First-principles data

Sc2NSe (R-3m); r²SCAN; reflectivity for light of wavelength 450 nm: 26 %; reflectivity for light of wavelength 550 nm: 37 %; reflectivity for light of wavelength 633 nm: 31 %; reflectivity for light of wavelength 650 nm: 28 %
rhombohedral Ti2CuS4; r²SCAN; ⟨q_Bader⟩(Cu): 0.58 e; ⟨q_Bader⟩(Ti): 1.78 e; ⟨q_Bader⟩(S): -1.04 e
GaFe14Mo (Cmmm); r²SCAN; magnetic moment on the molybdenum atom: -0.64 μB; magnetic moment on the gallium atom: -0.10 μB
C8H12Ag2N4O6S (C2/c); r²SCAN+SOC; spin splitting ΔEVB: 0.00 meV; valence-band spin-splitting coefficient α: 0.00 eV Å; conduction-band spin splitting Δc: 0.00 meV; CB spin-splitting coefficient α: 0.00 eV Å
In5MgLa2 (I4/mmm); r²SCAN; color coordinate L*: 88; a*: -2; CIELAB b*: 6; C*: 6
Al4Ga4Mg (I4/mmm); r²SCAN; intraband plasma frequency: 9.97 eV; Fermi velocity vF (rms): 13.8 ×10⁵ m/s; product of electrical resistivity ρ and carrier mean free path λ: 7.15 ×10⁻¹⁶ Ω m²; smallest principal plasma frequency: 9.56 eV; ωp,max: 10.74 eV; resistivity–mean free path product along the best axis: 6.28 ×10⁻¹⁶ Ω m²
SnNp3K2S8 (R3m); r²SCAN+rVV10 shifted to the HSE06 gap; ordinary refractive index at 589 nm: 2.93; index of refraction along c at a wavelength of 589 nm: 2.40
ZrF4·3H2O (P21/c); r²SCAN+rVV10; volume per atom: 9.1 Å³ per atom; vs experiment: ZrH6O3F4 (P-1): volume 9.37 Å³/atom (diffraction)
CeNiSnH (Pnma); r²SCAN; DOS at the Fermi level (SOC included): 0.56 per eV per atom
Co2Sr3O6 (C2/m); r²SCAN+U; volume per atom: 13.6 Å³ per atom
PtY4AsTe2 (P2/m); r²SCAN+rVV10; enthalpy of formation: -1.57 eV atom⁻¹
Al8Rh4Ti3 (Fm-3m); r²SCAN; net spin moment: 0.00 μB/atom